Compound	Symmetry	Case	expt.	Functional	Volume [Å3/atom]
ZrScCu$_2$Si$_2$	P2$_1$/m	1/1 superlattice	-	r²SCAN	15.5
Y2ScGaC	P4/mmm	-	-	GGA-PBEsol	20.6
U$_2$CuAuSn$_2$	P$\bar{3}$m1	2/2 superlattice	-	GGA-PBEsol	20.0
GaN	-	-	volume = 11.52 Å³/atom (diffraction)	LDA	11.5
InB2	P6/mmm	-	-	GGA-PBEsol	11.5
Hf$_4$Ir$_3$Rh$_3$	Cmmm	1/1 superlattice	-	PET-OMAD-S (machine-learned potential)	16.5
InGaAsSb	P222$_1$	-	-	LDA	27.5
NbVC2	P4/mmm	1 + 1 superlattice	-	SevenNet-l3i5 (machine-learned potential)	10.4
MnAsTe$_2$	R$\bar{3}$m	1/1 superlattice	-	GGA-PBEsol	23.7
RbF	Cmcm	-	RbF (Fm-3m): volume = 22.43 Å³/atom (diffraction)	LDA	18.8
chalcopyrite CuGaTe$_2$	-	-	-	r²SCAN	27.3
MoP$_2$	Cmc2$_1$	-	-	PET-OMAD-S (machine-learned potential)	14.3
La4GePTe2	Cmmm	-	-	PET-MAD-S 1.6 (machine-learned potential)	31.9
Sc$_4$Os$_3$Ru$_3$Co$_2$	R$\bar{3}$m	2/2 superlattice	-	r²SCAN	15.7
C15 LaOs2	Fd-3m	-	volume = 19.29 Å³/atom (diffraction)	PET-MAD-S 1.6 (machine-learned potential)	19.1
YPdAsP	P4/nmm	-	-	MACE-MPA-0 (machine-learned potential)	18.9
NbVRu$_3$Ge$_2$	R3m	2/2 superlattice	-	PET-OMat-S (machine-learned potential)	15.5
CsCl-type MnRh	-	-	volume = 14.10 Å³/atom (diffraction)	GGA-PBEsol	13.3
Ta$_4$FeP	P4/mcc	-	-	MACE-MPA-0 (machine-learned potential)	15.7
CdTeSe$_2$	C2/m	-	-	r²SCAN	26.6
Li$_2$Au$_2$Ni	Pmmn	2/2 superlattice	-	SevenNet-l3i5 (machine-learned potential)	15.0
Zr$_4$MnFe$_3$	P4/mmm	-	-	MACE-MPA-0 (machine-learned potential)	16.1
Co$_2$AgAl	P4/mmm	-	-	GGA-PBEsol	12.5
TiO2	I41/amd	-	TiO2 (P42/mnm): volume = 10.39 Å³/atom (300 K, diffraction)	rigid-ion Morse (force field)	23.3